Formula, Space group, System, Method, Remark, Result, lab value
δ-MoN, P63mc, -, r2SCAN meta-GGA, -, density of states within about 0.4 eV of the Fermi level 0.378 states/eV per atom, -
Ta2Mo2CN3, P3m1, "neutral N vacancy (site 1 of 3), 32-atom cell, from the pure elements", DFT-LDA, doubtful: it includes the strain energy of another functional's geometry, defect formation energy 3.2 eV, -
Ru, -, "(10-10) face, 4.6 Å thick film", DFT-LDA, -, work function 5.2 eV, "work function 4.6 eV (single crystal, (10-10) face, recommended from several methods)"
ordered Zr0.5Ti0.5O2, P2/c, -, TPSS, doubtful: it includes the strain energy of another functional's geometry, energy of formation -3.2 eV per atom, ZrTiO4 (Pbcn): formation enthalpy -2024.1 kJ/mol (298 K)
Ti2CuAl3, Cm, "(010) face, 5.8 Å thick film", GGA-PBE, -, surface energy 1.8 J/m², -
WRh3, P63/mmc, "(0001) face, 8.7 Å thick film", GGA-PBE, -, density of states within about 0.2 eV of the Fermi level 1.194 states/eV per atom, -
Ta2NbGe4Si2, C222, -, PET-OMat-S (machine-learned potential), -, bulk modulus 160 GPa, -
ordered PtGe0.5Si0.5, P21/m, "(010) face, 7.3 Å thick film", GGA-PBEsol, -, mean distance to the nearest neighbour 2.401 Å; distance between the film's outermost nuclei 5.850 Å; shortest distance between two atoms 2.352 Å, -
MoSi4C5, R3m, "neutral C-site vacancy (site 4 of 5), 40-atom host supercell", GGA-PBEsol, -, density of states within about 0.4 eV of the Fermi level 0.263 states/eV per atom, -
TiSi, -, "(100) thin film, ≈10 Å thick, Si → Cu substitution at the outermost Si sites", GGA-PBEsol, -, net moment 0.1 μB per atom, -
ordered In0.2Al0.8P0.6As0.4, Cm, "neutral P-site vacancy (next to 3 Al and 1 In), vs. pure elements, 30 atoms/cell", MACE-MPA-0 (machine-learned potential), -, defect formation energy 3.0 eV, -
ordered Ga0.25Al0.75N, P-43m, "neutral Al-site vacancy, 32-atom host supercell", PBE+D3, -, net spin moment of the cell 3 μB; largest spin moment on one atom 0.551 μB, -
NbMoV8Si6, I-42m, -, GGA-PBEsol, -, density of states within about 0.4 eV of the Fermi level 0.717 states/eV per atom; energy of mixing from NbV4Si3 and MoV4Si3 in the I4/mcm structure -3.536 meV/atom, -
CuPt-ordered In0.5Ga0.5As, R3m, "neutral In on the Ga site, vs. pure elements, 28 atoms/cell", r2SCAN meta-GGA, doubtful: it includes the strain energy of another functional's geometry, defect formation energy 0.0 eV, -
t-BaSnF4, -, -, revPBE+D3(BJ), -, calculated smallest direct gap 3.671 eV, -
LiCu2Cd, P63/mmc, "(10-10) face, 7.3 Å thick film", GGA-PBE, -, density of states within about 0.2 eV of the Fermi level 0.383 states/eV per atom, -
zinc-blende BP, F-43m, -, MACE-MPA-0 (machine-learned potential), -, energy of formation -0.4 eV per atom, "formation enthalpy -115 kJ/mol (give or take 0.024, from β-rhombohedral boron and white phosphorus, at 298 K, by fluorine combustion calorimetry)"
TiCrC2, R-3m, "neutral Cr vacancy, 28-atom cell, from the pure elements", GGA-PBEsol, -, defect formation energy 5.0 eV, -
LiCuBr2, Pmn21, -, HSEsol, -, calculated smallest direct gap 3.073 eV, -
Fe2CoNi, Pmmm, "(110) surface, 8.2 Å film", GGA-PBEsol, -, work function 4.8 eV, -
In2AlAs3, Imm2, "(010) face, 6.3 Å thick film", GGA-PBEsol, -, surface energy 0.6 J/m², -
hausmannite (Mn3O4), -, "Cd replacing Mn (site 1 of 2), substituted fraction x = 1/12", GGA-PBE, -, net spin moment of the cell 17 μB; largest spin moment on one atom 4.490 μB, -
As2Te3, C2/m, -, PBE+D3(BJ), -, lattice constant a 14.06 Å; lattice constant b 4.035 Å; lattice constant c 9.719 Å; density 6.453 g/cm³; mean distance to the nearest neighbour 2.749 Å; β of the conventional cell 96.27 °, "a = 14.4 Å (300 K, on the paper's own axes), density 6.25 g/cm³ (monoclinic)"
TaCo3, -, "(0001) thin film, film thickness ~10 Å", GGA-PBE, -, work function 4.7 eV, -
Ta4Ti2NbVB8, C2/m, -, GGA-PBEsol, -, calculated band gap 0.0 eV, -
Ge2CO2, I-4m2, "Cl substituting for O, under -0.5% of biaxial strain in the (001) plane (on the ordered crystal's own axes), 1 in 10", PBE+D3(BJ), -, lattice constant a 3.115 Å; lattice constant c 13.96 Å; mean distance from the doped site to its 2 nearest neighbours 2.329 Å; change in volume per atom 10.71 %, -
orthorhombic MgSiN2, Pna21, "(010) surface, 12.9 Å film", r2SCAN meta-GGA, -, electron affinity 2.2 eV, -
Cu2WS2Se2, Fmm2, "2D form, 2 ML", rev-vdW-DF2, -, hole mass (harmonic mean over directions) 0.586 m_e, -
NaLiTa2O6, R3, -, GGA-PBEsol, doubtful, hole mass (harmonic mean over directions) 2.166 m_e, -
CoNi3Si4, R3, "C replacing Si (next to 1 Co, 6 Ni and 6 Si), substituted fraction x = 1/16", GGA-PBE, -, lattice constant a 6.333 Å; lattice constant c 7.701 Å; mean distance from the doped site to its 13 nearest neighbours 2.542 Å; change in volume per atom -1.238 %, -
ZrNbC2, R-3m, "neutral C-site vacancy, 28-atom host supercell", GGA-PBEsol, -, mean outward shift of the defect site's first shell of neighbours 0.088 Å; largest shift of a host atom 0.114 Å, -
ZrWTe8, P422, "(100) face, 19.4 Å thick film", revPBE, -, work function 4.6 eV, -